Simulation summary

formula  symmetry  case  method  remark  electronic permittivity  experiment
rock-salt MgS  Fm-3m, No. 225  -  revPBE  -  5.33  electronic permittivity = 5.1 (rock salt)
CsCl-type CsI  Pm-3m  -  DFT-LDA  -  3.71  electronic permittivity = 3.02
BiSbTeSe2  R3m  -  revPBE  it relaxed far from the starting structure  13.0  BiSbTeSe2 (alloy, R-3m): electronic permittivity = 35 (in the basal plane, infrared reflectance and interference fringes)
beryllonite (NaBePO4)  P2_1/c, No. 14  -  revPBE  -  2.47  -
BiCu3O2(SeO3)2Cl  Pmmn, No. 59  -  GGA-PBE  -  6.54  -
MgAl2O4 spinel  -  -  HSE  -  2.87  electronic permittivity = 2.95 (square of refractive index, labelled sodium D line)
spinel CdCr2S4  -  on the r2SCAN+D3 structure  HSE  on the structure from r²SCAN+D3  7.33  electronic permittivity = 7.84 (spinel, 79 K)
CaCuP2O7  P2_1/c, No. 14  -  RPBE  -  3.48  -
bismuthinite (Bi2S3)  Pnma, No. 62  -  r2SCAN+D3  -  11.8  electronic permittivity = 10.9 (orthorhombic)
wurtzite BeO  -  on the r2SCAN structure  r2SCAN with independent particles and G0W0's gap  -  2.65  electronic permittivity = 2.95 (wurtzite)
ferroelectric LiNbO3  R3c, No. 161  -  PBE+D3  -  5.34  electronic permittivity = 4.5 (single crystal, at 1060 nm, square of refractive index at 1.06 um)
zinc-blende GaSb  F-43m, No. 216  -  HSE06+D3  -  13.2  electronic permittivity = 14.44